vacancy-ordered double perovskite Rb₂ZrCl₆ (space group Fm3̄m) by r2SCAN+D3(BJ) -> theoretical widest gap near the Fermi level 3.974 eV, theoretical gap between filled and empty levels 3.974 eV
chalcopyrite CuAlSe2 (space group I-42d) by DSH -> theoretical widest gap near the Fermi level 2.950 eV, theoretical gap between filled and empty levels 2.950 eV [lab value: band gap = 2.7 eV (chalcopyrite, 298 K)]
YInAl₂N₄ (space group I4̄) by DFT-HSE06 -> theoretical widest gap near the Fermi level 3.000 eV, theoretical gap between filled and empty levels 3.000 eV
TiSe₂O₆ (space group R3), Sc substitutional on Ti (ScTi), 1 in 4 by r2SCAN+D3(BJ) -> theoretical widest gap near the Fermi level 2.604 eV, theoretical gap between filled and empty levels 0.000 eV
HfSnO4 (space group P-421m), neutral O vacancy (next to 1 Hf and 2 Sn), 24-atom cell by DFT-HSE06 -> theoretical widest gap near the Fermi level 2.355 eV, theoretical gap between filled and empty levels 2.355 eV
wurtz-stannite AgCd₂GaS₄, Pt substitutional on Ag (PtAg), 1 in 4 by r2SCAN+rVV10 -> theoretical widest gap near the Fermi level 0.511 eV, theoretical gap between filled and empty levels 0.511 eV [lab value: undoped AgCd2GaS4 (Pmn21): band gap = 2.28 eV (single crystal, 297 K, optical absorption edge)]
B20 RuSi, Se substitutional on Ru (SeRu), 1 in 16 by revPBE0 -> theoretical widest gap near the Fermi level 0.569 eV, theoretical gap between filled and empty levels 0.000 eV [lab value: undoped RuSi (P213): band gap = 0.31 eV (activated resistivity)]
La3NiAlS7 (space group P63) by DFT-HSE06 (remark: not the ground state) -> theoretical widest gap near the Fermi level 2.655 eV, theoretical gap between filled and empty levels 2.655 eV, largest spin moment on one atom 1.511 μB
Sr₂AlGeAs (space group P1̄), Si substitutional on Ge (SiGe), 1 in 6 by DFT-HSE06 -> theoretical widest gap near the Fermi level 0.610 eV, theoretical gap between filled and empty levels 0.610 eV
Li2SnGeS4 (space group Cm), neutral S vacancy (site 1 of 3), 32-atom cell by DFT-HSE06 -> theoretical widest gap near the Fermi level 2.444 eV, theoretical gap between filled and empty levels 2.444 eV
scheelite-type YVO4 (space group I41/a) by DD-r2SCANH -> theoretical widest gap near the Fermi level 4.907 eV, theoretical gap between filled and empty levels 4.907 eV [lab value: YVO4 (I41/amd): band gap = 3.5 eV (host of activated phosphor)]
Ga₈P₅Sb₃ (space group Pm), neutral Ga antisite on the P site (GaP) (site 4 of 5), 32-atom cell by DFT-HSE06 -> theoretical widest gap near the Fermi level 0.315 eV, theoretical gap between filled and empty levels 0.000 eV
MgSnN2 (space group Pna21) by DFT-HSE06 -> theoretical widest gap near the Fermi level 2.279 eV, theoretical gap between filled and empty levels 2.279 eV [lab value: MgSnN2 (alloy, Fm-3m): band gap = 2.3 eV]
CoCNO₂H₅Cl₂ (space group C2/c) by rVV10 (remark: doubtful) -> theoretical widest gap near the Fermi level 0.849 eV
Al₅As₄Sb (space group Imm2), neutral As monovacancy (VAs) (site 1 of 2), 30-atom cell by DFT-HSE06 (remark: doubtful: the moment doesn't fit the electron count, so bands are partly filled on this k-mesh) -> theoretical widest gap near the Fermi level 0.252 eV, theoretical gap between filled and empty levels 0.000 eV, net spin moment of the cell 0.750 μB, largest spin moment on one atom 0.073 μB
HfS3 (space group P21/m), Si substituting for S (site 3 of 3), 1 in 24 by r2SCAN+D3(BJ) -> theoretical widest gap near the Fermi level 0.393 eV, theoretical gap between filled and empty levels 0.393 eV [lab value: undoped HfS3 (monoclinic P2_1/m, P21/m): band gap = 2.45 eV (single crystal, UV-VIS absorption)]